{"formula": "scandium germanide ScGe₂", "sg": "Cmcm", "case": "-0.8% biaxial strain in the (001) plane", "xc": "PET-OMAD-S (machine-learned potential)", "strain energy [meV/atom]": 0.998, "mean in-plane stress (negative in compression) [GPa]": -1.133}
{"formula": "intermetallic LaAuPb", "sg": "P6₃mc", "case": "+2.25% shear strain between [1-100] and [0001]", "xc": "MACE-MPA-0 (machine-learned potential)", "lowest optical-branch frequency at the BZ center (negative for an imaginary mode) [cm⁻¹]": 47.89}
{"formula": "calcium copper chloride CaCuCl₆", "sg": "R3̄", "xc": "SevenNet-0 (machine-learned potential)", "heat of formation [eV per atom]": -1.01}
{"formula": "CH₆F₆N₃Bi", "sg": "R3̄m", "xc": "HISS", "computed energy gap [eV]": 3.12}
{"formula": "manganese iron nitride MnFe₃N₄", "sg": "Fmm2", "xc": "MACE-MPA-0 (machine-learned potential)", "atomic volume [Å3/atom]": 9.8}
{"formula": "intermetallic La₂Zn₅Sn₃", "sg": "P4̄m2", "xc": "DFT-LDA", "remark": "doubtful: it includes the strain energy of another functional's geometry", "heat of formation [eV per atom]": -0.30}
{"formula": "cobalt boride Co₂B", "sg": "I4/mcm", "xc": "r2SCAN meta-GGA", "a-axis length [Å]": 4.921, "length of lattice vector c [Å]": 4.260, "density [g/cm³]": 8.285, "mean nearest-neighbour (NN) spacing [Å]": 2.117, "shortest interatomic distance involving Co [Å]": 2.117, "observed": "a = 5.016, c = 4.221 Å (C16 type), density 8100 kg/m³"}
{"formula": "potassium barium iridium oxide K₂BaIrO₄", "sg": "I4̄m2", "case": "+2% biaxial strain in the (001) plane, other dimensions held", "xc": "M06-SX", "net spin moment [μB per atom]": 0.00}
{"formula": "chalcopyrite SnCdP₂", "case": "+3.6% shear strain between [110] and [001]", "xc": "r2SCAN meta-GGA", "CBM effective mass [m_e]": 0.07, "observed": "unstrained SnCdP2 (chalcopyrite, I-42d): electron mass 0.036 m_e (300 K)"}
{"formula": "AlB2-type CrB₂", "case": "-0.5% uniaxial strain along [0001]", "xc": "SevenNet-l3i5 (machine-learned potential)", "atomic volume [Å3/atom]": 7.6, "observed": "unstrained CrB2 (P6/mmm): volume 7.82 Å³/atom (diffraction)"}
{"formula": "Cu₃SbS₄", "sg": "P4̄3m", "xc": "TM", "computed energy gap [eV]": 0.00, "observed": "Cu3SbS4 (famatinite, I-42m): band gap 0.74 eV (298 K)"}
{"formula": "Au3PTe2S2", "sg": "Pc", "xc": "DFT (PBEsol)", "CBM effective mass [m_e]": 0.53}